Calculated properties

[TM] C18H10Cl2O2S2 (space group P21/c) (remark: doubtful: it includes the strain energy of another functional's geometry): formation energy per atom = -0.14 eV atom⁻¹
[HSE06] HgIrO4 (space group P2/m) (remark: doubtful: the run may have ended in a false, metastable or unconverged electronic or spin state): computed band gap = 0.00 eV
[r²SCAN+D3(BJ)] C12H16CdN2S8 (space group C2/m), +1.6% biaxial strain in the (010) plane: longest N–neighbour distance in the first coordination sphere = 1.341 Å, out-of-plane strain ε⊥ for the (010) orientation = -1.874 %
[r²SCAN+rVV10] GaBi3S3Te3 (space group Pm), +1.2% biaxial strain in the (001) plane: longest Te–neighbour distance in the first coordination sphere = 3.062 Å, out-of-plane strain ε⊥ for the (001) orientation = -1.477 %
[MEAM (force field)] Co6FeNi (space group Cmmm): bulk elastic modulus = 202 GPa
[MACE-MPA-0 (machine-learned potential)] purple plague (Al2Au) (space group Fm-3m), -1% biaxial strain in the (111) plane: atomic volume = 18.3 Å^3/atom [measured: unstrained Al2Au (Fm-3m): volume = 18.00 Å³/atom (diffraction)]
[vdW-DF2] Al4Pt2Cr (space group R-3m): net spin moment = 0.00 μ_B/atom
[r2SCAN] Al2Ti6C (space group Fm-3m): atomic volume = 15.5 Å^3/atom